Calculated properties

Calculations on TiO2-II (Pbcn) with PBE yield a theoretical band gap of 2.69 eV. Measurements on TiO2 (Pbcn) find a band gap of 3.18 eV (powder, nanostructure, valence-loss EELS and UV-VIS diffuse reflectance). Calculations on MoIr (#164) with RPBE yield a formation energy of 0.10 eV per atom. With PBE+D3(BJ), we obtain for Janus SnSSe (P3m1) (-0.5% biaxial strain in the (0001) plane) an energy relative to the unstrained cell of 0.488 meV/atom and a mean in-plane stress, positive in tension of -0.658 GPa. With GFN1-xTB (tight binding), we obtain for 2H-Si₀.₅Ge₀.₅ (under biaxial strain of -0.8% in the (0001) plane) (remark: without LO-TO splitting) a highest zone-center phonon frequency of 342 cm⁻¹. When Si0.5Ge0.5 (diamond-type random alloy, Fd-3m) is measured, the highest zone-centre phonon is 490 cm⁻¹ (film, 300 K, Raman scattering). Calculations on Ti2TaNbN4 (R3m) (-0.8% biaxial strain in the (0001) plane) with PBEsol yield a density of states within about 0.2 eV of the Fermi level of 0.422 states/eV per atom, an energy relative to the unstrained cell of 1.788 meV/atom and a mean in-plane stress, positive in tension of -3.691 GPa. With PET-OMat-S (machine-learned potential), we obtain for O3-NaCoO₂ a volume of 9.6 Å³ per atom. With PBEsol, we obtain for moganite (SiO2) (C2/c) a shortest distance from Si to another atom of 1.619 Å. Calculations on NiCu₂Al (#10) with PET-OMat-S (machine-learned potential) (remark: without LO-TO splitting) yield a highest zone-center phonon frequency of 328 cm⁻¹. Calculations on zinc-blende CdS (#216) (uniaxial [111] strain of +1.5%) with Stillinger-Weber (force field) yield a volume of 25.1 Å³ per atom. In the lab, unstrained CdS (F-43m) shows a volume of 24.81 Å³/atom (diffraction). With PBE, we obtain for ordered Ge₀.₂₅Si₀.₇₅ (#11) (pressure: 3 GPa) a longest distance from Ge to its first shell of neighbours of 2.415 Å and a change in volume of -3.339 %. Calculations on R-phase BiFeO₃ ((0001) in-plane biaxial strain of +1%, no out-of-plane cell relaxation) with PBE (remark: doubtful) yield a hole mass (harmonic mean over directions) of 3.490 m_e. Calculations on SnZnSe₂ (#99) (at the lattice parameters of SnZnS₂) with MS2 yield a density of states within about 0.2 eV of the Fermi level of 0.249 states/eV per atom and a mean Fermi velocity of 5.030 10⁵ m/s. Calculations on HfTiN (Cmmm) (-1.5% uniaxial strain along [100]) with optB88-vdW yield a volume of 13.7 Å³ per atom. With PBEsol, we obtain for Zn₃As₂ (#224) (at the lattice parameters of Zn₃P₂) a density of states within about 0.2 eV of the Fermi level of 0.139 states/eV per atom. Calculations on BiMn₂VO₇ (#8) (under biaxial strain of +2% in the (001) plane) with WC yield a net magnetic moment of 0.73 μB per atom. With LAK, we obtain for Fe₄P (#221) a density of states within about 0.2 eV of the Fermi level of 0.527 states/eV per atom, a spin polarisation near the Fermi level of -55.10 % and a largest spin moment on one atom of 3.435 μB. With AM05, we obtain for Ca3Ag3As2P (P3) (remark: doubtful: it includes the strain energy of another functional's geometry) an energy relative to the P-62m order of -1.923 meV/atom. Calculations on TaTe₄ (#124) (under biaxial strain of -3.6% in the (001) plane) with PBE (remark: without LO-TO splitting) yield a highest zone-center phonon frequency of 180 cm⁻¹. With PBE, we obtain for YLuSe₂F₂ (#166) (under biaxial strain of -1.6% in the (0001) plane) a static dielectric constant of 15.9. With PBE, we obtain for InPS₄ (#82) (uniaxial [100] strain of +1%) a lowest optical phonon at the zone centre (negative if imaginary) of 75.64 cm⁻¹, a mean electronic relative permittivity of 5.328 and a long-wavelength refractive index (mean over directions) of 2.308. As measured, unstrained InPS4 (I-4) has a refractive index of 2.3963 (at 546 nm, in the basal plane). Calculations on ErCoB₄ (#55) with PBE yield a lattice constant a of 5.867 Å, a lattice constant b of 11.36 Å and a lattice constant c of 3.353 Å. Calculations on rock-salt AgCl (Fm-3m) with PBE yield a volume of 22.0 Å³ per atom. Experiment gives AgCl (Fm-3m) a volume of 21.33 Å³/atom (diffraction). With WC, we obtain for CoRu₂Ni (#187) a net magnetic moment of 0.00 μB per atom. With PBEsol, we obtain for ordered W₀.₅Mo₀.₅S₂ (#187) (+5.4% shear, axes [1-100] and [0001]) a theoretical band gap of 0.74 eV. In the lab, unstrained W0.5Mo0.5S2 (alloy, P63/mmc) shows a band gap of 1.4 eV (photoluminescence at ambient conditions).